DFT results

## MgGeZn3O5 [Imm2]
LDA results
volume: 12.1 Å³ per atom

## α-TiCr2, -3% (001) biaxial strain
r2SCAN results
density: 6.535 g/cm³
mean distance to the nearest neighbour: 2.480 Å
shortest distance from Cr to its first shell of neighbours: 2.340 Å
longest distance from Cr to its first shell of neighbours: 2.417 Å
strain normal to the (001) plane: 3.301 %

## GaAl2P3 [Imm2]
DSH results
computed smallest direct gap: 2.745 eV

## ZrInSe [P4/nmm]
r2SCAN results
volume: 21.9 Å³ per atom

## LuCuSn [P63/mmc]
PBEsol results
remark: without LO-TO splitting
top optical phonon: 215 cm⁻¹

## CaHfF6 [Fm-3m]
PBEsol results
energy of formation: -3.92 eV per atom

## Mn2AlSi [Immm]
HSE06 results
remark: doubtful: it relaxed to a cell whose proportions differ from the given one's by over 8%
volume: 14.6 Å³ per atom

## TiPtO4 [I41md]
SG4 results
hole mass (harmonic mean over directions): 1.391 m_e

## AuCu2Zn [I-4m2]
LDA results
energy of formation: -0.13 eV per atom

## HfTiSe2Te2 [P2/m]
rVV10 results
remark: without LO-TO splitting
top optical phonon: 231 cm⁻¹

## ordered MgSe0.2Te0.8 [I-4m2], lattice parameters set to Mg5STe4 values
PBEsol results
static permittivity: 7.7

## V5Zn [Cmmm]
PET-OMAD-S (machine-learned potential) results
remark: without LO-TO splitting
top optical phonon: 292 cm⁻¹

## Ca2RhAuN [P4/mmm]
HSE06 results
lowest optical phonon at the zone centre (negative if imaginary): 42.09 cm⁻¹

## CaMn2P2 [P-3m1]
PBEsol results
lattice constant a: 3.726 Å
lattice constant c: 6.686 Å
density: 4.376 g/cm³
mean distance to the nearest neighbour: 2.355 Å

## Ti2WRh [P4/mmm]
rSCAN results
energy of formation: -0.48 eV per atom

## TiNbSi2 [Immm], on the lattice of TiVSi2
HSE12+SOC results
density of states within about 0.2 eV of the Fermi level: 0.333 states/eV per atom
mean Fermi velocity: 7.333 10⁵ m/s

## Mo4SnGeC2 [P-6m2]
PET-MAD-S 1.6 (machine-learned potential) results
remark: without LO-TO splitting
top optical phonon: 576 cm⁻¹

## K2Mg2Si2O7 [P-31m]
evGW@r2SCAN results
computed band gap: 9.07 eV

## BiVO4 [I41/a], lattice parameters set to InVO4 values
PBEsol results
mean distance to the nearest neighbour: 1.797 Å
mean distance from the Bi site to its 8 nearest neighbours: 2.305 Å

## ZrAgAl [P-6m2], -0.75% axial strain in the [0001] direction
r2SCAN results
volume: 18.6 Å³ per atom

## Mg2ScNbO6 [R3]
HSE06 results
computed band gap: 5.40 eV

## K2Ca2IBr5 [P1]
r2SCAN results
remark: doubtful
hole mass (harmonic mean over directions): 3.471 m_e

## SrCaMgPAs [Cmc21], P = 1.5 GPa
DD-PBE0 results
computed band gap: 1.80 eV

## Sr3ZnGe3Si2 [P-62m]
r2SCAN results
density of states within about 0.2 eV of the Fermi level: 0.313 states/eV per atom

## HfCo2Au [P4/mmm]
BEEF-vdW results
energy of formation: -0.26 eV per atom

## BaCdCu2O4 [Cmmm]
PBEsol+SOC results
density of states within about 0.4 eV of the Fermi level: 0.346 states/eV per atom

## ordered BiSe0.5S0.5 [R3m]
HSE06 results
volume: 25.8 Å³ per atom

## Ni2GeO4 [Fd-3m], (001) plane strained biaxially by +2%, remaining dimensions unchanged
PBEsol results
net moment: 0.57 μB per atom

## InLaTe2 [R3m]
MACE-MPA-0 (machine-learned potential) results
shear modulus (Hill average): 11.74 GPa
Young's modulus (Hill average): 30.07 GPa
elastic constant C11: 41.17 GPa
elastic constant C12: 15.34 GPa
elastic constant C13: 11.33 GPa
elastic constant C33: 47.30 GPa

## AlN [F-43m]
GW (G₀W₀@PBE) results
computed smallest direct gap: 5.657 eV
observed: AlN (F-43m): smallest direct gap = 5.93 eV (film, spectroscopic ellipsometry)

## Rh2PtNiAl4 [R-3m]
optB88-vdW results
volume: 13.7 Å³ per atom

## Zr2TiN3 [Immm]
r2SCAN results
volume: 11.3 Å³ per atom